Computed values

Measurements on NaSb (P21/c) find a band gap of 0.82 eV.
Task: estimate the HISS result for monoclinic NaSb (space group P2₁/c) (cell and ions relaxed in r2SCAN+rVV10).
Answer: computed least direct gap 1.29 eV

As measured, Cs3Bi2I6Cl3 (P-3m1) has an optical gap of 2.07 eV.
Q: What does B3LYP give for trigonal Cs₃Bi₂I₆Cl₃ (space group P3̄m1) (remark: it relaxed far from the starting structure)?
A: The computed least direct gap is 3.47 eV.

In experiments on Y3Fe5O12 (Ia-3d), the longitudinal speed of sound is 7.2 km/s (garnet), the transverse speed of sound is 3.87 km/s (garnet, single crystal) and the Debye temperature is 600 K.
Q: What does r2SCAN+D3 give for yttrium iron garnet (Y₃Fe₅O₁₂)?
A: The longitudinal speed of sound is 7.17 km/s, the transverse speed of sound is 3.81 km/s and the Debye temperature is 558 K.

In the lab, As (black arsenic, Cmce) shows a band gap of 0.3 eV (direct, bulk).
Q: What does r2SCANh give for gray As (remark: it relaxed far from the starting structure)?
A: The computed least direct gap is 1.77 eV.

Q: What does PBEsol give for kagome-staircase Ni₃V₂O₈?
A: The isotropic shear modulus is 66.3 GPa, the isotropic Young's modulus is 173 GPa, the isotropic Poisson's ratio is 0.306, the elastic constant C11 is 233 GPa, the elastic constant C12 is 106 GPa and the elastic constant C13 is 101 GPa.

Q: What does BLYP give for CdI2-type TiCl₂ (remark: it relaxed far from the starting structure)?
A: The computed least direct gap is 0.38 eV.

In experiments on NaCl (Fm-3m), the formation enthalpy is -411.15 kJ/mol, or -2.1306 eV/atom (298.15 K).
Q: What does PBE give for NaCl?
A: The formation energy is -1.8 eV per atom.

When Na3Sn2ClF6 (R-3c) is measured, the band gap is 3.88 eV (UV-vis-NIR diffuse reflectance).
Q: What does LDA give for rhombohedral Na₃Sn₂ClF₆ (space group R3̄c)?
A: The computed band gap is 2.9 eV.

In the lab, CaSnO3 (Pnma) shows a bulk modulus of 167.2 GPa (powder, ultrasonic interferometry).
Q: What does PBEsol, Reuss's bound at 300 K, on the crystal relaxed again in that give for orthorhombic CaSnO₃?
A: The bulk modulus is 149 GPa.

Experimentally, Ti4O7 (phase not stated) has an optical gap of 0.25 eV (low-temperature phase, approximate, optical absorption onset).
Q: What does LC-ωPBE give for triclinic Ti₄O₇ (space group P1̄) (structure optimized with r2SCAN+U)?
A: The computed band gap is 6.7 eV.

Task: estimate the HSE06 with spin-orbit coupling result for orthorhombic Ba₄B₁₁O₂₀F (space group Cmc2₁) (r2SCAN-optimized structure).
Answer: computed band gap 6.7 eV

As measured, NaSi3BO8 (P-1) has a volume of 11.30 Å³/atom (diffraction).
Task: estimate the r2SCAN+rVV10 result for NaSi3BO8 (space group P-1).
Answer: volume 11 Å³ per atom